| Crystal | Symmetry | Case | Method | Remark | Result | measured |
|---|---|---|---|---|---|---|
| MgLa2Zn3In4 | P-4m2 | - | r2SCAN+D3(BJ)-ATM | - | DOS within ~0.4 eV of E_F 0.324 states/eV per atom | - |
| HfNb2Zr3GeSi2 | Amm2 | - | PET-MAD-S 1.6 (machine-learned potential) | - | θ_D from elastic constants 365.2 K | - |
| ScCrAs2 | No. 166 | (11-20) surface, 5.6 Å film | HSE06 | - | E_vac − E_F 4.46 eV | - |
| kesterite Cu2ZnGeTe4 | - | chromium substituting for germanium (Cr(Ge)), 1 in 4 | PBEsol+DMFT | - | largest long-lived d-shell local moment in the paramagnetic state 4.037 μB; largest instantaneous d-electron local moment 4.179 μB | - |
| ErTiGe | - | thin film exposing the (001) face, about 8 Å thick, with Y for the outermost Er | r2SCAN | - | E_vac − E_F 2.67 eV | - |
| LaYAgZn | No. 99 | - | HISS+SOC | - | DOS within ~0.2 eV of E_F 0.666 states/eV per atom; Fermi velocity averaged over the Fermi surface 3.619 10⁵ m/s | - |
| InGaAl2N4 | No. 121 | magnesium substituting for aluminum (Mg(Al)), 1 in 8 | HSE06 | - | calculated max. energy gap near E_F 2.579 eV; calculated occupied-unoccupied gap 0.000 eV; M_tot per cell 1 μB; highest spin moment of any atom 0.176 μB | - |
| Co2HfSi2 | No. 139 | gold substituting for silicon (Au(Si)), 1 in 10 | OFR2 | doubtful: it includes the strain energy of another functional's geometry | substitution energy E_sub 2.48 eV | - |
| GaAl5N6 | No. 156 | neutral vacant nitrogen site (Va(N)) (site 6 of 6), 48-atom cell | r2SCAN | doubtful | calculated max. energy gap near E_F 2.839 eV | - |
| V3Cu | No. 223 | chromium substituting for vanadium (Cr(V)), 1 in 24 | PBEsol | - | DOS within ~0.4 eV of E_F 1.354 states/eV per atom; degree of spin polarisation around E_F 1.50 %; highest spin moment of any atom 0.175 μB | - |
| Ge3Se4 | C2/m | (110) surface, 14.3 Å film | HSE06 | - | calculated band-gap energy 0.00 eV | - |
| WMoS2Se2 | No. 26 | 2D sheet, 1 layer | LDA | - | calculated band-gap energy 1.59 eV | WMoS2Se2 (alloy, P63/mmc): optical gap = 1.74 eV (nanostructure, UV-Vis absorbance) |
| HfMoGe | Pnma | - | r2SCAN | - | formation energy per atom -0.60 eV per atom | - |
| Ba2LaAg5S6 | No. 12 | tellurium substituting for sulfur (Te(S)) (next to 5 Ag), 1 in 12 | vdW-DF-C09 | - | calculated max. energy gap near E_F 1.171 eV; calculated occupied-unoccupied gap 1.171 eV | - |
| Heusler Co2MnGa | No. 225 | hafnium substituting for manganese (Hf(Mn)), 25% Hf | r2SCAN | - | cell length a 5.762 Å; average nearest-neighbor distance at the 8-coordinate dopant site 2.554 Å; atomic volume change ΔΩ/Ω_0 4.589 % | - |
| Pt2PdSi4 | No. 166 | gold substituting for platinum (Au(Pt)), 1 in 8 | N12 | - | DOS within ~0.4 eV of E_F 0.323 states/eV per atom | - |